Q: What does DSH give for LiYW2O8 [P2/c]?
A: The theoretical max. energy gap near EF is 6.418 eV and the theoretical gap between the highest occupied and lowest unoccupied levels is 6.418 eV.

Task: estimate the evGW0@r2SCAN result for CdZn7SeTe7 [P1].
Answer: theoretical max. energy gap near EF 2.042 eV and theoretical gap between the highest occupied and lowest unoccupied levels 2.042 eV

Q: What does mBJ give for mercury substituting for cadmium (next to 4 Te) in PbCd2STe2 [P3m1] (substituted fraction x = 1/8)?
A: The theoretical max. energy gap near EF is 1.585 eV and the theoretical gap between the highest occupied and lowest unoccupied levels is 1.585 eV.

Experiment gives undoped V2O5 (Pmmn) a band gap of 2.06 eV (powder, diffuse reflectance).
Q: What does HSE06 give for silver substituting for vanadium in B-V2O5 [C2/c] (substituted fraction x = 1/8) (remark: doubtful)?
A: The theoretical max. energy gap near EF is 1.141 eV.

Task: estimate the HSE06 result for an isolated sheet of BiInSb2Te6.
Answer: theoretical max. energy gap near EF 0.641 eV and theoretical gap between the highest occupied and lowest unoccupied levels 0.641 eV

Q: What does PBEsol give for Fr2RbGaF6 [Fm-3m]?
A: The theoretical max. energy gap near EF is 5.840 eV and the theoretical gap between the highest occupied and lowest unoccupied levels is 5.840 eV.

Task: estimate the vdW-DF-cx result for Li3BiO4 [P2/c].
Answer: theoretical max. energy gap near EF 2.509 eV and theoretical gap between the highest occupied and lowest unoccupied levels 1.693 eV

Q: What does DD-RSH-CAM give for LaBrI2 [P2_1/m]?
A: The theoretical max. energy gap near EF is 4.059 eV and the theoretical gap between the highest occupied and lowest unoccupied levels is 4.059 eV.

Task: estimate the HSE06 result for Ru substituting for Si in SiN2 [Pa-3] (25% Ru) (remark: doubtful: the moment doesn't fit the electron count, so bands are partly filled on this k-mesh).
Answer: theoretical max. energy gap near EF 2.163 eV, theoretical gap between the highest occupied and lowest unoccupied levels 0.000 eV, total magnetization of the cell 1.48 μ_B and largest local magnetic moment (spin contribution) 1.242 μ_B

Q: What does DD-r2SCANH give for the neutral cobalt vacancy in LaCoN3 [P-1] (30-atom supercell) (remark: doubtful)?
A: The theoretical max. energy gap near EF is 0.786 eV and the theoretical gap between the highest occupied and lowest unoccupied levels is 0.786 eV.

Q: What does HSE06 give for gallium substituting for platinum in Tl2PtCl6 [Fm-3m] (substituted fraction x = 1/4)?
A: The theoretical max. energy gap near EF is 2.932 eV and the theoretical gap between the highest occupied and lowest unoccupied levels is 0.000 eV.

Task: estimate the HSE06 result for Mg3BN3 [P63/mmc].
Answer: theoretical max. energy gap near EF 2.558 eV and theoretical gap between the highest occupied and lowest unoccupied levels 2.558 eV

Q: What does mBJ give for the neutral magnesium vacancy in MgY2O4 [Imma] (28-atom supercell) (remark: doubtful: the cell, or its vacuum, may be too small for this result)?
A: The theoretical max. energy gap near EF is 3.085 eV and the theoretical gap between the highest occupied and lowest unoccupied levels is 2.140 eV.

Q: What does PBEsol give for manganese substituting for titanium in β-Al2TiO5 (substituted fraction x = 1/6)?
A: The theoretical max. energy gap near EF is 1.518 eV and the theoretical gap between the highest occupied and lowest unoccupied levels is 1.518 eV.

Q: What does LDA give for KCuTe [P-6m2]?
A: The theoretical max. energy gap near EF is 0.444 eV and the theoretical gap between the highest occupied and lowest unoccupied levels is 0.444 eV.

Q: What does HSE06 give for neutral antisite hafnium on the manganese sublattice in MnIn2HfO6 [R3] (40-atom supercell)?
A: The theoretical max. energy gap near EF is 1.464 eV, the theoretical gap between the highest occupied and lowest unoccupied levels is 1.464 eV, the total magnetization of the cell is 15 μ_B and the largest local magnetic moment (spin contribution) is 4.572 μ_B.